We ran r2SCAN on BaAgZn2Ga (Imm2, No. 44) (pressure: 4 GPa) and found that its unit cell dimension a is 4.589 Å, its lattice parameter b is 4.652 Å, its c-axis lattice parameter is 9.916 Å, its calculated density is 6.992 g/cm3, its mean distance to the closest neighbouring atom is 2.720 Å and its shortest Ag–neighbor distance in the first coordination shell is 2.607 Å.
When CsTlCu2Cl4 (I222, No. 23) is calculated with r2SCAN, the unit cell dimension a is 7.518 Å, the lattice parameter b is 8.020 Å, the c-axis lattice parameter is 8.138 Å, the calculated density is 4.103 g/cm3, the mean distance to the closest neighbouring atom is 2.411 Å and the mean nearest-neighbour (NN) separation for chlorine is 2.118 Å.
When InAlN2 (P3m1, No. 156) (uniaxially strained by -1.5% along [0001]) is calculated with r2SCAN, the unit cell dimension a is 3.330 Å, the c-axis lattice parameter is 10.71 Å, the calculated density is 5.484 g/cm3, the mean distance to the closest neighbouring atom is 1.963 Å, the shortest In–neighbor distance in the first coordination shell is 2.087 Å and the largest In–ligand distance in the first coordination shell is 2.182 Å.
We ran r2SCAN+rVV10 on VSnS2Se2 (P-3m1, No. 164) and found that its unit cell dimension a is 3.556 Å, its c-axis lattice parameter is 12.05 Å, its calculated density is 4.931 g/cm3 and its mean distance to the closest neighbouring atom is 2.536 Å.
When Ge2Sn4Se5Te (P3m1) (-1.5% biaxial strain in the (11-20) plane) is calculated with r2SCAN, the unit cell dimension a is 4.128 Å, the c-axis lattice parameter is 21.50 Å, the calculated density is 5.913 g/cm3, the mean distance to the closest neighbouring atom is 2.796 Å, the shortest Ge–neighbor distance in the first coordination shell is 2.694 Å and the largest Ge–ligand distance in the first coordination shell is 3.102 Å.
When γ′-Ni3Al (Pm-3m, No. 221) is calculated with r2SCAN, the unit cell dimension a is 3.526 Å, the calculated density is 7.691 g/cm3 and the mean distance to the closest neighbouring atom is 2.493 Å. As measured, it has a = 3.56 Å and a density of 7.5 g/cm³.
When RbNa2As (Fm-3m, No. 225) is calculated with PBEsol, the unit cell dimension a is 7.480 Å, the calculated density is 3.275 g/cm3 and the mean distance to the closest neighbouring atom is 3.239 Å.
When InGaN2 (R3m, No. 160) is calculated with PBEsol, the unit cell dimension a is 3.349 Å, the c-axis lattice parameter is 33.12 Å, the calculated density is 6.585 g/cm3 and the mean distance to the closest neighbouring atom is 2.010 Å.
We ran HSE06 on Bi2O2S (Pnnm) (+0.5% uniaxial strain along [001]) and found that its unit cell dimension a is 3.909 Å, its lattice parameter b is 11.91 Å, its c-axis lattice parameter is 3.854 Å, its calculated density is 8.921 g/cm3, its mean distance to the closest neighbouring atom is 2.349 Å and its shortest S–neighbor distance in the first coordination shell is 2.984 Å. Experiment gives Bi2O2S (Pnnm) a = 3.874 Å (X-ray diffraction, on the paper's own axes).
When ZrTe2S6 (C2/m, No. 12) ((001) plane strained biaxially by -2%) is calculated with r2SCAN+D3(BJ), the unit cell dimension a is 11.82 Å, the lattice parameter b is 3.673 Å, the c-axis lattice parameter is 10.68 Å, the calculated density is 4.209 g/cm3, the mean distance to the closest neighbouring atom is 2.599 Å and the shortest Zr–neighbor distance in the first coordination shell is 2.574 Å.
When AlBAsSb (Pmm2) (+4.5% uniaxial strain along [001]) is calculated with r2SCAN, the unit cell dimension a is 3.763 Å, the lattice parameter b is 3.812 Å, the c-axis lattice parameter is 5.920 Å, the calculated density is 4.585 g/cm3, the mean distance to the closest neighbouring atom is 2.311 Å and the shortest B–neighbor distance in the first coordination shell is 2.228 Å.
We ran PBEsol on LaNiO4 (P-1) (-1% uniaxial strain along [001]) and found that its unit cell dimension a is 3.922 Å, its lattice parameter b is 3.944 Å, its c-axis lattice parameter is 5.767 Å, its calculated density is 5.685 g/cm3, its mean distance to the closest neighbouring atom is 1.775 Å and its shortest La–neighbor distance in the first coordination shell is 2.416 Å.